| formula | symmetry | system | lab value | functional | remark | result |
|---|---|---|---|---|---|---|
| MgMnSn | P4/nmm | - | - | r²SCAN+rVV10 | - | cell volume per atom 20.7 Å³/atom |
| ZrSiO | P4/nmm | - | - | DFT-PBE | - | ΔE$_{f}$ -1.78 eV/atom |
| CrV$_{3}$AsSe$_{3}$ | P3m1 | transition: Néel | - | r²SCAN linear response | - | Weiss temperature from linear-response exchange parameters -199 K |
| ScCrWO$_{6}$ | P4$_{2}$nm | - | - | DFT (r2SCAN) | - | cell volume per atom 11.0 Å³/atom |
| ZnCr$_{2}$Se$_{4}$ | P6$_{3}$mc | - | ZnCr2Se4 (Fd-3m): optical gap 1.28 eV (at room temperature, by optical measurement, on a single crystal) | r²SCANh | - | electronic band gap (r2SCANh hybrid meta-GGA) 1.07 eV; minimum direct gap minus fundamental gap from r2SCANh 0.24 eV |
| CaCuGe$_{2}$O$_{6}$ | C2/c | - | - | r²SCAN+rVV10 | - | density 4.87 g/cm3; formation energy with respect to competing phases 59 meV atom⁻¹; energy of cohesion 5.14 eV/atom |
| Ca2MnRuO6 | P21/c | - | - | r²SCAN+U | - | density 4.97 g/cm3; N(E$_{F}$) 0.123 per eV per atom |
| KMnAs | P4/nmm | - | - | r²SCAN+rVV10 | - | density 3.86 g/cm3; formation energy with respect to competing phases -152 meV atom⁻¹; energy of cohesion 3.17 eV/atom |
| SrIn$_{2}$P$_{2}$ | P6$_{3}$/mmc | - | - | HSEsol | - | calculated E$_{gap}$ 1.05 eV |
| K3Mo10O30 | C2/m | - | volume 14.08 Å³/atom (diffraction) | r²SCAN+rVV10 | - | cell volume per atom 13.8 Å³/atom |
| V5N4 | I4/m | - | - | DFT (r2SCAN) | - | cell volume per atom 9.5 Å³/atom |
| TaO | Pm$\bar{3}$m | NM calculation | - | DFT-PBE | - | ΔE$_{f}$ -1.96 eV/atom |
| MnTiF$_{8}$ | C2/m | - | - | r²SCAN+U | - | net magnetic moment μ 0.00 μB per atom |
| CeMgF6 | R-3 | - | - | hybrid DFT (HSE06) | - | calculated direct band gap 5.25 eV |
| LiI | Im$\bar{3}$ | - | LiI (NaCl structure, Fm-3m): band gap 6.1 eV | hybrid DFT (HSE06) | - | calculated E$_{gap}$ 5.49 eV |
| Pt$_{4}$Se$_{3}$S | P$\bar{4}$2m | - | - | hybrid DFT (HSE06) | - | calculated E$_{gap}$ 1.14 eV |
| RbAlF$_{4}$ | I$\bar{4}$2m | - | - | DFT-PBE | - | density 2.45 g/cm3; formation energy with respect to competing phases 36 meV atom⁻¹; energy of cohesion 4.77 eV/atom |
| BaGeBr$_{4}$ | P2$_{1}$ | - | - | r²SCAN+rVV10 | - | cell volume per atom 32.2 Å³/atom |
| CsRb$_{4}$AuSn$_{4}$ | I$\bar{4}$ | - | - | DFT (r2SCAN) | - | calculated E$_{gap}$ 1.09 eV |
| InCrO$_{3}$ | R3c | - | InCrO3 (Pnma): ordered moment 2.5 μB (for Cr, at 1.5 K, by neutron diffraction, on a polycrystal) | r²SCAN+U+rVV10 | the magnetic order is undecided | largest atomic magnetic moment 2.45 μB; saturation magnetic polarisation J$_{s}$ 0.64 T; energy of the lowest non-ferromagnetic order relative to the ferromagnetic state 0.0 meV per magnetic atom |
| rutile-type MnF$_{2}$ | - | - | - | DFT (r2SCAN) | - | net magnetic moment μ 0.00 μB per atom |
| BaZnGe | P6$_{3}$/mmc | - | volume 27.68 Å³/atom (diffraction) | DFT (r2SCAN) | - | cell volume per atom 27.8 Å³/atom |
| Sr2SbCl | I41/amd | - | - | HSEsol | - | calculated direct band gap 1.37 eV; calculated E$_{g}$ (with SOC) 1.33 eV; density 4.09 g/cm3; formation energy with respect to competing phases 73 meV atom⁻¹ |
| MoFeGe$_{3}$ | P$\bar{4}$c2 | - | - | DFT (r2SCAN) | - | cell volume per atom 15.8 Å³/atom |